{"compound": "WMoS₂Se₂", "space_group": "Pm", "method": "GFN1-xTB (tight binding)", "volume [Å³/atom]": 18}
{"compound": "TaW6Mo", "space_group": "P2/m", "system": "+2% biaxial strain in the (001) plane", "method": "EAM (force field)", "volume [Å³/atom]": 16}
{"compound": "ErZn₅", "space_group": "P6/mmm", "system": "-1.5% uniaxial strain along [0001]", "experiment": "unstrained ErZn5 (P6/mmm): volume = 17.54 Å³/atom (diffraction)", "method": "MACE-MPA-0 (machine-learned potential)", "volume [Å³/atom]": 17}
{"compound": "Pb₇Bi₄Se₁₃", "space_group": "C2/m", "system": "+1% uniaxial strain along [100]", "experiment": "unstrained Pb7Bi4Se13 (C2/m): volume = 28.80 Å³/atom (300 K, diffraction)", "method": "DFT-PBEsol", "volume [Å³/atom]": 29}
{"compound": "PtPdSi2", "space_group": "Pmn21", "system": "at 6 GPa", "method": "DFT (r2SCAN)", "volume [Å³/atom]": 14}
{"compound": "Ge₂SnSiO₈", "space_group": "Immm", "system": "-1.6% biaxial strain in the (010) plane", "method": "rigid-ion Morse (force field)", "volume [Å³/atom]": 10}
{"compound": "Mn₃CuZn₄", "space_group": "Cmmm", "method": "PET-OMat-S (machine-learned potential)", "volume [Å³/atom]": 14}
{"compound": "cesium selenide", "space_group": "P6₃/mmc", "system": "at 2 GPa", "method": "rVV10", "volume [Å³/atom]": 37}
{"compound": "Ti4GeSi7", "space_group": "C2", "method": "PET-OMat-S (machine-learned potential)", "volume [Å³/atom]": 14}
{"compound": "Si₃GeSn₂", "space_group": "I4̄m2", "system": "at 3 GPa", "method": "DFT-PBEsol", "volume [Å³/atom]": 24}
{"compound": "HfMoB₄", "space_group": "Pmmm", "method": "MACE-MPA-0 (machine-learned potential)", "volume [Å³/atom]": 9}
{"compound": "Ti₄Al₂CO", "space_group": "P3̄m1", "method": "DFT-PBEsol", "volume [Å³/atom]": 13}